Hf7SnO in P3m1
functional: r2SCAN
bulk modulus: 129 GPa

Ni7Zn3 in Cmmm
functional: r2SCAN
bulk modulus: 187 GPa

WO3 in Pmn21
functional: r2SCAN+U
bulk modulus: 133 GPa
measured: WO3 (P21/c): bulk modulus = 27 GPa

CsYO2 in R-3m
functional: r2SCAN+rVV10
bulk modulus: 90 GPa

CaY6ThC10 in Pm
functional: r2SCAN
bulk modulus: 98 GPa

HfTa2C2 in Fddd
functional: r2SCAN
bulk modulus: 232 GPa

TiV47Ga15BC16 in P1
functional: r2SCAN
bulk modulus: 198 GPa

GeSi2C3 in Cmc21
functional: r2SCAN
bulk modulus: 215 GPa

In2(CN2)3 in P-31m
functional: r2SCAN
bulk modulus: 67 GPa

Cs2GeAs2 in Ibam
functional: r2SCAN
bulk modulus: 17 GPa

GaTiTe3Cl in P-3m1
functional: r2SCAN+D4
bulk modulus: 22 GPa

Ba4SrH4(CN2)3 in Pba2
functional: r2SCAN
bulk modulus: 50 GPa

Ta2MnAl3 in R-3m
functional: r2SCAN
bulk modulus: 161 GPa

Bi2In13Se21 in R-3
functional: r2SCAN+rVV10
bulk modulus: 30 GPa

NbSbO5 in Cc
functional: r2SCAN+rVV10
bulk modulus: 141 GPa

Pt4Cu3 in P63/mmc
functional: r2SCAN
bulk modulus: 225 GPa

SrMnO4 in P21/c
functional: r2SCAN+U
bulk modulus: 60 GPa

NaH2PO4 in P21/c
functional: r2SCAN
bulk modulus: 36 GPa

Ca2CuCl5 in P-1
functional: r2SCAN+rVV10
bulk modulus: 24 GPa

V2Mo2O7 in P-1
functional: r2SCAN
bulk modulus: 208 GPa

FeVO4-I
functional: r2SCAN+U
bulk modulus: 97 GPa
measured: bulk modulus = 80 GPa (give or take 4, by x-ray diffraction under pressure, on a single crystal)

Pt5Cu3P2 in I4/mmm
functional: r2SCAN
bulk modulus: 189 GPa

La3Nb2N6 in I4/mmm
functional: r2SCAN
bulk modulus: 165 GPa

Sc2Hf3B2C4 in R-3m
functional: r2SCAN
bulk modulus: 207 GPa